First-principles data

compound, symmetry, theory, result, measured
EuZn2P2, P-3m1, LAK, a-axis length 4.112 Å; cell length c 7.003 Å, "a = 4.087, c = 7.008 Å (trigonal CaAl2Si2-type, 300 K, powder XRD Rietveld refinement)"
Tl2Cu2SnS4, Ibam, r2SCANh, a-axis length 5.317 Å; b-axis lattice constant 11.456 Å; cell length c 13.603 Å, "a = 5.379, b = 11.268, c = 13.413 Å (175 K, diffraction, on the paper's own axes)"
orthorhombic BeSiN2, Pna21, LDA, mean atomic volume 8.1 Å^3/atom, volume 8.36 Å³/atom (diffraction)
scacchite (MnCl2), -, r2SCAN+U+rVV10, formation energy -1.64 eV/atom, formation enthalpy -481.3 kJ/mol (hexagonal)